DFT results

[DFT (PBE)] gallium monotelluride, ultrathin sheet: electron affinity = 3.62 eV
[r2SCAN meta-GGA] LaSH [P4/nmm], (100) surface, 4.1 Å film: electron affinity = 2.71 eV
[PBE+D3] ordered SnS₁.₅Se₀.₅ [Cm], ultrathin sheet, layer count 2 (remark: doubtful): electron affinity = 5.12 eV
[DFT (PBEsol)] tetragonal tungstia(100) [P4/ncc], 13.2 Å slab: electron affinity = 7.55 eV [expt.: WO3 (P21/c): electron affinity = 6.4 eV]
[DFT (PBEsol)] MgZnO2 [C2/m], (010) surface, 6.0 Å film: electron affinity = 3.88 eV
[r2SCAN+D3(BJ)-ATM] moly disulfide, ultrathin sheet: electron affinity = 4.38 eV
[PBE0@PBE] GaAl₂As₃(112̄0) [P3m1], 6.0 Å slab: electron affinity = 4.40 eV
[DFT (PBE)] RbLuSe₂(112̄0) [R3̄m], 6.2 Å slab: electron affinity = 2.52 eV
[DFT (PBEsol)] brannerite-type cadmium metavanadate(010) [C2/m], 5.3 Å slab: electron affinity = 4.88 eV
[HSEsol] ordered CdS₀.₅Se₀.₅(112̄0) [P3m1], 4.3 Å slab: electron affinity = 3.56 eV
[r2SCAN meta-GGA] BeZnSTe(112̄0) [R3m], 7.8 Å slab: electron affinity = 3.22 eV
[DFT (PBE)] PbSnSSe [R3m], (11-20) surface, 10.7 Å film: electron affinity = 3.80 eV
[PBE+D3(BJ)] rhombohedral Sb2Se3 [R-3m], sheet, 1 layer: electron affinity = 4.80 eV [expt.: Sb2Se3 (Pnma): electron affinity = 4.15 eV]
[DFT (PBEsol)] tetragonal SrHfO3 [I4/mcm], (100) surface, 11.4 Å film: electron affinity = 2.10 eV
[DFT-LDA] AgLiS [Cmcm], (100) surface, 9.0 Å film: electron affinity = 3.36 eV
[DFT (PBEsol)] ordered Zr₀.₅Ti₀.₅O₂(001) [P2/c], 5.1 Å slab: electron affinity = 3.32 eV
[r2SCAN meta-GGA] InAlP2 [R3m], (11-20) surface, 6.0 Å film: electron affinity = 4.74 eV
[DFT (PBEsol)] orthorhombic LaScO3 [Pnma], (001) surface, 11.3 Å film: electron affinity = 1.94 eV
[r2SCAN meta-GGA] GeSi3C3Sn [P3m1], (11-20) surface, 8.3 Å film: electron affinity = 4.26 eV
[HSE06 hybrid DFT] CdHgZnSe3 [P3m1], (11-20) surface, 4.3 Å film: electron affinity = 3.69 eV
[PBE+D3] β-gallium sesquioxide(100), 11.9 Å slab: electron affinity = 4.84 eV [expt.: electron affinity = 4 eV (single crystal, (100) face, photoemission spectroscopy)]
[DFT (PBEsol)] ordered BiSbSe₀.₅Te₂.₅, ultrathin sheet: electron affinity = 4.52 eV
[DFT (PBEsol)] CdSbS₂Br(010) [C2/m], 3.9 Å slab: electron affinity = 3.87 eV
[DFT (PBEsol)] lithium metagermanate(100) [Cmc2₁], 4.8 Å slab: electron affinity = 2.38 eV
[HSE06 hybrid DFT] Mg₃SSeTe(100) [Imm2], 6.4 Å slab: electron affinity = 3.01 eV
[HSE06@PBE] ordered CsBr₀.₅I₀.₅(110) [P4/mmm], 6.2 Å slab: electron affinity = 1.27 eV
[DFT (PBE)] ordered LiGa₀.₅Al₀.₅O₂(010) [C2/m], 7.2 Å slab: electron affinity = 3.27 eV
[vdW-DF-cx] cassiterite (tin(IV) oxide), (001)-oriented surface, 4.8 Å slab: electron affinity = 5.96 eV [expt.: SnO2 (P42/mnm): electron affinity = 4.8 eV]
[DFT-LDA] Sc₅InN₆(100) [C2/m], 6.8 Å slab: electron affinity = 3.09 eV
[HSE06@PBE] W2S3Se [Cm], sheet, 2 layers (remark: doubtful): electron affinity = 3.41 eV
[HSE06 hybrid DFT] CdHgSTe [R3m], (11-20) surface, 8.7 Å film: electron affinity = 4.17 eV
[DFT (PBEsol)] ordered Al₀.₅Ga₀.₅As(112̄0) [P3m1], 8.0 Å slab: electron affinity = 3.98 eV